DFT results

Mn<sub>4</sub>Rh<sub>3</sub>Te<sub>4</sub> (I-42m, tetragonal) was studied in r2SCAN+rVV10, where its net spin moment equals 1.55 Bohr magnetons per atom.

delafossite copper(I) ferrite was studied in r2SCAN+U+rVV10, where its net spin moment equals 0.00 Bohr magnetons per atom. Experimentally, it has a saturation moment per atom of 1.25 μB (delafossite, rhombohedral, powder, in a saturating field, 8 K, pulsed-field magnetization).

Within r2SCAN meta-GGA, NaFe2CrS4 (P3m1) is found to have a net spin moment of 0.00 Bohr magnetons per atom.

Within DFT (PBE), NbVF6 (Fm-3m) is found to have a net spin moment of 0.00 Bohr magnetons per atom.

CsFeCl<sub>4</sub> (caesium tetrachloroferrate(III)) (P2<sub>1</sub>/c, monoclinic) was studied in r2SCAN+U+rVV10, where its net spin moment equals 0.00 Bohr magnetons per atom.

Within DFT (PBE), CuLiPd<sub>2</sub> (Fm-3m, cubic) is found to have a net spin moment of 0.00 Bohr magnetons per atom.

Within DFT (PBE), Fe<sub>6</sub>Sn<sub>6</sub>Zr (P6/mmm, hexagonal) is found to have a net spin moment of 0.00 Bohr magnetons per atom.

Within r2SCAN meta-GGA, Mn2Ni2AuSn2 (P-4m2) is found to have a net spin moment of 1.23 Bohr magnetons per atom.

Sr3TeO4I2 (Amm2) was studied in r2SCANh, where its net spin moment equals 0.00 Bohr magnetons per atom.

KNbO<sub>6</sub>W (Pmn2<sub>1</sub>, orthorhombic) was studied in DFT (PBEsol), where its net spin moment equals 0.00 Bohr magnetons per atom.

Na<sub>2</sub>Te<sub>2</sub>O<sub>5</sub> (sodium ditellurite) (C2/c, monoclinic) was studied in r2SCAN+rVV10, where its net spin moment equals 0.00 Bohr magnetons per atom.

Within r2SCAN+U, Cr2MoO5(OH) (Pmn21) is found to have a net spin moment of 0.70 Bohr magnetons per atom.